Simulation summary

r²SCAN+rVV10 predicts that Sc2SeTe2 [R-3m] (+2.4% biaxial strain in the (0001) plane, other dimensions held) has an energy relative to the unstrained cell of 10.21 meV/atom and a mean in-plane stress, positive in tension of 2.359 GPa.

HSE06+D3 gives In2O2ClBr [Pmm2] (fixed Tl2O2ClBr cell) a calculated band gap of 3.31 eV.

r2SCAN predicts that IrAgCoCu [P3m1] has an energy of formation of 0.16 eV per atom.

OFR2 predicts that La2Au6Al [P-3m1] (ε_[0001] = +1.6%, uniaxial) has a density of states within about 0.2 eV of the Fermi level of 0.445 states/eV per atom.

HSE06+D3 predicts that C14H8Hg2I4S6 [P-1] ((001) in-plane biaxial strain of +0.75%) has a volume of 19.1 Å³ per atom. Experimentally, unstrained C14H8Hg2I4S6 (P-1) has a volume of 17.91 Å³/atom (100 K, diffraction).

r2SCAN gives Pt [Fm-3m] (-2.4% uniaxial strain along [001]) a density of states within about 0.2 eV of the Fermi level of 1.743 states/eV per atom, a mean Fermi velocity of 4.297 10⁵ m/s, an energy relative to the unstrained cell of 2.333 meV/atom and a uniaxial stress, positive in tension of -2.429 GPa.

HSE06 predicts that B5Al3PSb7 [Pmm2] (remark: doubtful) has a calculated band gap of 0.36 eV.

MACE-MPA-0 (machine-learned potential) gives PtCo2PdNi4 [Pmmm] (remark: without LO-TO splitting) a top optical phonon of 233 cm⁻¹.

PBEsol gives MgZn7S4Se4 [P3m1] a hole mass (harmonic mean over directions) of 0.382 m_e.

PET-MAD-S 1.6+D3(BJ) (machine-learned potential) predicts that Ga4SeS3 [Cm] has a lowest optical phonon at the zone centre (negative if imaginary) of 70.32 cm⁻¹.

PBE0 gives AlO [Imm2] (-3% biaxial strain in the (010) plane) a calculated band gap of 3.69 eV.

HSE06 gives Sc2Hg3Sb4 [P-43m] (+1.2% uniaxial strain along [110]) a calculated band gap of 0.91 eV.

rMS-RPBEl gives Sc4RuCo3 [P4/mmm] an energy of formation of -0.37 eV per atom.

AM05 gives CaB2GeO6 [R-3] a calculated band gap of 4.46 eV.

WC predicts that Y3Ni2MnAl3 [P-62m] (-2.25% biaxial strain in the (0001) plane) has a net moment of 0.31 μB per atom.

rMS-RPBEl predicts that La2V2C3 [C2/m] has a density of states within about 0.2 eV of the Fermi level of 0.607 states/eV per atom.